tetragonal Hf3 O16 Pb1 Si4 in #115; r2SCAN+rVV10; computed bandgap energy: 2.41 eV
Li2Mg3Hg3SiS9 in Cm, (132) surface; DFT (r2SCAN); γ$_{surf}$: 0.47 J/m2
triclinic (H$_3$O)$_8$NiSn$_3$Cl$_{24}$·32H$_2$O in #2; r2SCAN+rVV10; E$_{form}$: -1.07 eV atom⁻¹
orthorhombic Co2 F2 O3 Se1 in #62; r2SCAN+U; E$_{form}$: -1.62 eV atom⁻¹
LaNi2Ge2 in I4/mmm; DFT (r2SCAN); atomic volume: 17.3 Å^3/atom
ZnWN2 in P63/mmc; r2SCANh; computed minimum direct band gap: 2.38 eV; computed E$_g$^SOC: 0.99 eV; D$_{calc}$: 11.80 g cm⁻³; energy above the convex hull of competing phases: 14 meV atom⁻¹
tetragonal Ag1 Cd8 in #139; DFT (r2SCAN); D$_{calc}$: 8.88 g cm⁻³; energy above the convex hull of competing phases: 40 meV atom⁻¹; cohesive energy: 1.25 eV atom⁻¹; DOS(E$_F$): 0.35 per eV per atom
monoclinic N4 Sc1 Ti4 in #15; DFT (r2SCAN); bulk modulus B$_0$: 222 GPa
ScAl3O6 in R3; DFT (r2SCAN); E$_{form}$: -3.39 eV atom⁻¹
La2Sc3RuSn2 in P4/mmm; DFT (r2SCAN); E$_{form}$: -0.77 eV atom⁻¹
Co5Si in Pmmn, (001) surface; DFT (r2SCAN); γ$_{surf}$: 2.13 J/m2
cubic O8 Si3 Zn2 in #212; hybrid DFT (HSE06); computed minimum direct band gap: 6.21 eV
tetragonal B2 Ge1 Ru5 W2 in #127; DFT (r2SCAN); D$_{calc}$: 12.99 g cm⁻³; energy above the convex hull of competing phases: -50 meV atom⁻¹; cohesive energy: 6.65 eV atom⁻¹; DOS(E$_F$): 0.39 per eV per atom
orthorhombic Al4 Os1 Sr1 in #51, (001)-oriented surface; DFT (r2SCAN); electron work function: 2.58 eV
tetragonal Pd1 Tl2 in #140; DFT-PBEsol; bulk modulus B$_0$: 75 GPa
Ba10V6O25 in P-6; DFT (r2SCAN); bulk modulus B$_0$: 56 GPa
rhombohedral Cd1 N30 Pm30 S1 in #148; DFT (r2SCAN); E$_{form}$: -1.64 eV atom⁻¹
La5Au2Bi3Sb2 in P-3m1; r2SCAN+rVV10; E$_{form}$: -1.17 eV atom⁻¹
monoclinic Rb1 S1 Se1 in #15; r2SCAN+rVV10; D$_{calc}$: 3.46 g cm⁻³; energy above the convex hull of competing phases: 64 meV atom⁻¹; cohesive energy: 2.97 eV atom⁻¹
MoAlB MAB phase in #63; DFT (r2SCAN); atomic volume: 11.6 Å^3/atom; vs measured: volume 11.61 Å³/atom (diffraction)
orthorhombic niobium pentoxide in #59; rev-vdW-DF2; computed bandgap energy: 2.22 eV; vs measured: Nb2O5 (phase not stated): band gap 3.48 eV
tetragonal Ca1 N2 Th1 in #141; DFT (r2SCAN); net magnetic moment μ: 0.00 μB/atom
hexagonal Bi1 C2 Ti3 in #194, (0001)-oriented surface; r2SCAN+rVV10; γ$_{surf}$: 0.76 J/m2
trigonal thallium(I) telluride in #164; hybrid DFT (HSE06); computed bandgap energy: 0.32 eV
hexagonal Mo3 Na1 Se3 in #176; hybrid DFT (HSE06); computed bandgap energy: 0.40 eV
MgNi7Ti4O16 in R-3m; hybrid DFT (HSE06); E$_{form}$: -2.33 eV atom⁻¹
monoclinic C2 Hf3 N3 Ti3 in #8; DFT (r2SCAN); G-modulus: 152 GPa; Young's modulus of elasticity: 371 GPa
hexagonal As3 Ca2 Sr3 in #193, (0001)-oriented surface; DFT (r2SCAN); electron work function: 1.87 eV
monoclinic N2 O2 Si5 in #4; hybrid DFT (HSE06); computed bandgap energy: 1.81 eV
Fe5Al4O2N3 in P-4m2; DFT (r2SCAN); D$_{calc}$: 4.75 g cm⁻³; energy above the convex hull of competing phases: 151 meV atom⁻¹; cohesive energy: 5.40 eV atom⁻¹; DOS(E$_F$): 0.21 per eV per atom
Co2Ni3Pt9 in P2/m; DFT (r2SCAN); D$_{calc}$: 17.41 g cm⁻³; energy above the convex hull of competing phases: 30 meV atom⁻¹; cohesive energy: 5.43 eV atom⁻¹; DOS(E$_F$): 0.75 per eV per atom
trigonal Co2 Cu1 Ge1 Hf1 In1 Sn1 Ta2 in #156; DFT (r2SCAN); E$_{form}$: -0.26 eV atom⁻¹